Simulation summary

According to HSE06 with spin-orbit coupling where it matters, averaged at 300 K, rhombohedral BN has a mean hole mass in HSE06 of 0.90 mₑ.

At the r2SCAN level, GaSiTe (R-3m) shows an electronic permittivity by r2SCAN of 9.37.

According to r2SCAN, CaLuHf2N4 (R-3m) has a contrast of the reflectance between polarisations at 633 nm of 30 points, a mean ε2 of the transitions between bands from 800 to 2500 nm of 6.7, a mean absorption of a small sphere in water from 700 to 1350 nm of 33.9 μm² per μm³ and a mean absorption of a small sphere in water from 400 to 700 nm of 4.9 μm² per μm³.

At the Boltzmann equation in PET-MAD, on a structure that the potential relaxed and DFT didn't level, ZnGa2SnN4 (I-4) (temperature: 300, grain: 20) shows a mean lattice thermal conductivity in grains of 20 nm at 300 K by the Boltzmann equation in a learned potential of 8.97 W/(m K).

According to r²SCAN+DMFT at 600 K, paramagnetic, with an assumed rate for phonons, Ba3PbNiCrRe2O12 (R3m) (double counting: following, bands: r2scan, kelvin: 600) (remark: with mostly assumed scattering) has a resistivity at 600 K by DMFT of 339 μΩ cm and a Seebeck coefficient at 600 K by DMFT of -28 μV/K.

According to HSE06, Zr3SnO8 (P2) has a calculated band gap of 5.24 eV.

At the r²SCAN+U level, AgCuO2 (I4_1/a) (temperature: 300) shows a lattice thermal conductivity along c at 300 K by the Boltzmann equation in r2SCAN+U of 4.56 W/(m K).

At the r2SCAN level, B3O2F5 (P2_1/c) shows an electronic permittivity of 1.86, a lowest optical vibration at Γ of 8 cm⁻¹ and a highest vibration at Γ, with the longitudinal shift of 1495 cm⁻¹.

According to r2SCAN, Sc2Mg6N (R-3m) has a formation energy of -0.47 eV/atom.

According to r²SCAN+rVV10, BiInSe2 (P4/mmm) has a spin polarisation of the current, negative for the minority spin of 0.00 %, a root-mean-square Fermi velocity of 9.32 10⁵ m/s, a lowest plasma frequency of any direction of 4.90 eV, a resistivity times mean free path of 18.8 10⁻¹⁶ Ω m², a resistivity times mean free path, along the best axis of 16.2 10⁻¹⁶ Ω m² and a resistivity times mean free path, along the worst axis of 20.5 10⁻¹⁶ Ω m².

According to r2SCAN, HfSn(BO3)2 (P-1) (temperature: 300) has a lattice thermal conductivity in r2SCAN at 300 K in the best direction of 2.75 W/(m K), a mean lattice thermal conductivity with one isotope of each element at 300 K by the Boltzmann equation in r2SCAN of 2.08 W/(m K), a share of the heat-carrying phonons' scattering that is by four-phonon collisions at 300 K by the Boltzmann equation in r2SCAN of 15.2 %, a free path beyond which half of the heat is carried at 300 K by the Boltzmann equation in r2SCAN of 14.1 nm, a lattice thermal conductivity along a at 300 K by the Boltzmann equation in r2SCAN of 2.23 W/(m K) and a lattice thermal conductivity along b at 300 K by the Boltzmann equation in r2SCAN of 2.52 W/(m K).

According to r2SCAN, NaLiCaPd2 (Pnma) has a volume of 20.5 Å³/atom.

According to r²SCAN+rVV10, SrCuPF (P4/nmm) has a contrast of the reflectance between polarisations at 1064 nm of 72 points.

According to r2SCAN, Na2AlTaO5 (Cc) has a net magnetic moment of 0.00 μB/atom.

At the r²SCAN+U, with HSE06's ε∞ level, Sr2RhMoO6 (I4/m) shows a static dielectric constant of 20.1.

At the Boltzmann equation in r²SCAN+U level, TiTaVO6 (I4_1md) shows a mean width of the phonons, as a share of their frequency, in r2SCAN+U at 300 K of 4.0 %.

At the HSE06 level, Ir2Si3Te3 (R-3) shows a calculated band gap of 1.47 eV.

At the r2SCAN level, fergusonite YNbO4 (C2/c) shows a calculated band gap of 4.14 eV. Measurements on YNbO4 (C2/c) find a band gap of 4.4 eV (transmittance).

At the Boltzmann equation in r²SCAN level, Li3Hf2Zr2Ni4In3Pb (Cm) (temperature: 300) shows a mean lattice thermal conductivity at 300 K by the Boltzmann equation in r2SCAN of 5.34 W/(m K), a lattice thermal conductivity in its worst direction at 300 K by the Boltzmann equation in r2SCAN of 4.97 W/(m K), a ratio of the best direction's lattice thermal conductivity to the worst's at 300 K by the Boltzmann equation in r2SCAN of 1.15, a mean width of the phonons, as a share of their frequency, at 300 K by the Boltzmann equation in r2SCAN of 0.63 % and a share of the lattice thermal conductivity that is tunnelling between modes at 300 K by the Boltzmann equation in r2SCAN of 2.33 %.

According to r2SCAN, NaPb2IO6(210) surface (Pa-3) (remark: perhaps lowered by a distortion) has a surface energy of 0.66 J/m2.

According to PBEsol, TlPt3O6 (Cmmm) has a shear modulus of 71 GPa and a Young's modulus of 190 GPa.

At the r2SCAN level, Dy6TeO12 (P2_1/c) shows a formation energy of -3.39 eV/atom.

At the r2SCAN level, YAl3Ge3(11-23) surface (R-3) shows a surface energy of 0.71 J/m2.

At the r2SCAN level, Hf2Nb7V2Tc (P4/mmm) shows a net magnetic moment of 0.00 μB/atom.

According to r2SCAN, the (100) surface of CdZn2Ge3As2P4 (Fdd2) has a surface energy of 0.72 J/m2.

According to r2SCAN, BeGaBO4 (R3) has a mean linear thermal expansion at 300 K in the full quasi-harmonic approximation by r2SCAN of 2.5 10⁻⁶/K and a share of the positive part of the expansion at 300 K that modes with a negative Grüneisen parameter cancel, by r2SCAN of 12 %.

At the r2SCAN level, the (100) surface of MnCoGe (Pnma) shows a work function of 3.95 eV.

At the r2SCAN level, Sr3AuSi5 (P-62m) shows a formation energy of -0.58 eV/atom.

According to r²SCAN+rVV10, Sb2Se3 (P-3m1) has a bulk modulus of 35 GPa. When Sb2Se3 (Pnma) is measured, the bulk modulus is 30 GPa (powder, pressure-volume equation of state).

According to r2SCAN, Ac2MgO4 (I4/mmm) has a net magnetic moment of 0.00 μB/atom.

According to HSE06, HgGeS (Pmn2_1) (carriers: electrons) has a least vertical distance from the electrons' band to the next, near its edge, in HSE06, up to 5 eV of 1.57 eV.

According to r2SCAN, YRhSn (P-62m) has a formation energy of -0.95 eV/atom.